DFT results

GGA-PBEsol gives BaZnInSn (R3m) a formation energy of -0.3 eV atom⁻¹. HSE gives Zn4SeSPo2 (I-4) (+2% uniaxial strain along [110]) a softest optical mode frequency at q = 0 (negative if unstable) of 52.77 cm⁻¹. TASK predicts that tetragonal Br2 Cs1 F4 Rb1 Te1 (I-4m2, tetragonal) (remark: doubtful) has a hole eff. mass (directional harmonic avg.) of 1.098 m₀. HSE predicts that hexagonal Sr1 Te1 (P63/mmc, hexagonal) (+2.4% uniaxial strain along [11-20], other dimensions held) has a calculated band gap of 2.6 eV. Experiment gives unstrained Sr1 Te1 (Fm-3m) a smallest direct gap of 3.6 eV (optical spectroscopy). GAM gives tetragonal Ca1 Pd1 Si1 (P4/nmm, tetragonal) a V/N of 20 Å3/atom. HSE06+D3(BJ) predicts that tetragonal Bi3 O2 S3 (I4/mmm, tetragonal) (-3% uniaxial strain along [100]) has a calculated smallest valence-to-conduction band gap at the same k-point of 0.529 eV, a strain energy per atom of 6.136 meV/atom and a σ_uniaxial (tensile > 0) of -3.315 GPa. r2SCANh predicts that ScCd3AlO6 (R3m) (at 4 GPa) has a V/N of 13 Å3/atom. r²SCAN gives cubic Ba2 Hf1 O6 Zr1 (Fm-3m, cubic) (-3% biaxial strain in the (001) plane) a theoretical density of 7.579 g/cm^3, an average nearest-neighbour interatomic distance of 2.211 Å, a d_min(Zr–first shell) of 2.039 Å, a longest Zr bond length in the first coordination shell of 2.144 Å and a (001) out-of-plane strain of 1.724 %. GGA-PBEsol predicts that K2FBr (R-3m) has a V/N of 26 Å3/atom. r²SCAN predicts that rhombohedral Ge2 S1 Se3 Sn2 (R3m, rhombohedral) (+0.75% uniaxial strain along [11-20]) has a unit-cell edge length a of 4.019 Å, a lattice constant c of 43.27 Å, a theoretical density of 5.338 g/cm^3, an average nearest-neighbour interatomic distance of 2.698 Å, a d_min(Sn–first shell) of 2.695 Å and a longest Sn bond length in the first coordination shell of 3.331 Å. SevenNet-0 (machine-learned potential) gives orthorhombic Ag3 Cu1 Ni2 Sn2 (Amm2, orthorhombic) a softest optical mode frequency at q = 0 (negative if unstable) of 50.01 cm⁻¹. r²SCAN predicts that rhombohedral In1 O6 Sn1 Sr1 Y1 (R3, rhombohedral) has a formation energy of -2.6 eV atom⁻¹. PET-OMat-S (machine-learned potential) gives orthorhombic B4 V3 (Immm, orthorhombic) (+1% uniaxial strain along [100]) (remark: without LO-TO splitting) a maximum zone-center phonon frequency (no LO-TO splitting) of 883 cm⁻¹. GGA-PBEsol predicts that YIr2Sn (I4/mmm) has a softest optical mode frequency at q = 0 (negative if unstable) of 117.0 cm⁻¹. vdW-DF2 predicts that orthorhombic S1 V1 (Pnma, orthorhombic) (+1% biaxial strain in the (001) plane, other dimensions held) has a calculated band gap of 0.0 eV. r²SCAN gives orthorhombic Ir1 Ru3 (Pmm2, orthorhombic) a dimensionless electron–phonon coupling λel-ph of 0.443 and a conduction-electron mean free path at 300 K of 7.660 nm.